r²SCAN+rVV10 run on PdTe4 in P2/m finished: average volume per atom = 27.8 A^3/atom
PBEsol+DMFT at 600 K with a fixed double counting run on Ti2Fe3Ga in P63/mmc, double counting: fixed, kelvin: 600 finished: relative DMFT spectral weight of the magnetic ions at the poorer gap edge (taken as 0 for no gap or a gap set by a wide band) = 0.00 %
r²SCAN+U+rVV10 run on Bi2Fe2O5 in P-3 (remark: the magnetic order is undecided) finished: largest site-resolved magnetic moment = 4.05 Bohr magnetons, magnetization = 0.00 T, absolute value of the spin polarization at E_F = 0.00 %, energetic preference for ferromagnetism over the lowest-lying alternative ordering = -163 meV per magnetic atom
r²SCAN+rVV10 run on ZrN2O5 in P2 finished: mass per unit volume = 2.50 g/cc, decomposition energy (negative if stable) = 156 meV per atom, cohesive energy E_c = 5.14 eV per atom
r²SCAN+U run on MgIn2GeO6 in R3 finished: E_form = -2.15 eV per atom
r²SCAN+U run on Li2Cu2O3 in P-1 finished: mass per unit volume = 4.58 g/cc, decomposition energy (negative if stable) = 15 meV per atom
r2SCAN meta-GGA run on LaPtAu in P-62m finished: incompressibility = 102 GPa
G0W0 from r²SCAN run on holmium oxide bromide in P4/nmm, start: r²SCAN (remark: 4f levels left out) finished: smallest direct quasiparticle gap from G0W0 on top of r2SCAN = 6.73 eV, lowest direct bandgap relative to the fundamental bandgap (one-shot GW from r2SCAN) = 0.00 eV
r2SCAN meta-GGA run on Mn3Ir4Ga in P-6m2, (20-21) surface finished: surface energy = 2.15 J m⁻²
r2SCAN meta-GGA run on Ag2Th2N2TeSe in P4mm finished: incompressibility = 79 GPa
r²SCAN+rVV10 run on BePtSe3 in C2/m finished: average volume per atom = 19.3 A^3/atom
r2SCAN meta-GGA run on BaMg3Cd2Bi4 in P-3m1 (remark: without spin-orbit coupling) finished: calculated energy band gap = 0.16 eV
r2SCAN meta-GGA run on Ti6C in R-3, (10-11) surface finished: vacuum work function = 3.40 eV
r²SCAN+rVV10 run on rubidium lead trichloride in R3m finished: E_form = -1.73 eV per atom
r2SCAN meta-GGA run on BaCrMoTe4 in P1 finished: mass per unit volume = 5.94 g/cc, decomposition energy (negative if stable) = 74 meV per atom, cohesive energy E_c = 3.70 eV per atom, DOS(E_F) = 0.22 per eV per atom
r2SCAN meta-GGA run on Ca2Sb2O7 in P3121 finished: average volume per atom = 12.7 A^3/atom; vs experiment: Ca2Sb2O7 (Fd-3m): volume = 12.27 Å³/atom (diffraction)